As measured, unstrained CsF (Fm-3m) has a volume of 27.11 Å³/atom (diffraction). According to PBEsol, rock-salt cesium fluoride [Fm-3m] (+1% biaxial strain in the (001) plane) has a volume of 26.6 Å³/atom.
According to SevenNet-l3i5 (machine-learned potential), cubic hafnium monoboride (HfB) [Fm-3m] (on the lattice of HfC) (remark: without LO-TO splitting) has a highest zone-center phonon frequency of 582 cm-1.
In the lab, Mg0.5Zn0.5O (alloy) shows a band gap of 4.5 eV (film, metastable solid solution). According to PBE0@PBE, trigonal ordered Mg₀.₅Zn₀.₅O [P3m1] (-3% biaxial strain in the (10-10) plane, other dimensions held) has a calculated band gap of 5.31 eV.
At the GW (G0W0 from PBE) level, trigonal SrMg₂Bi₂ [P-3m1] shows a calculated smallest direct gap of 0.975 eV.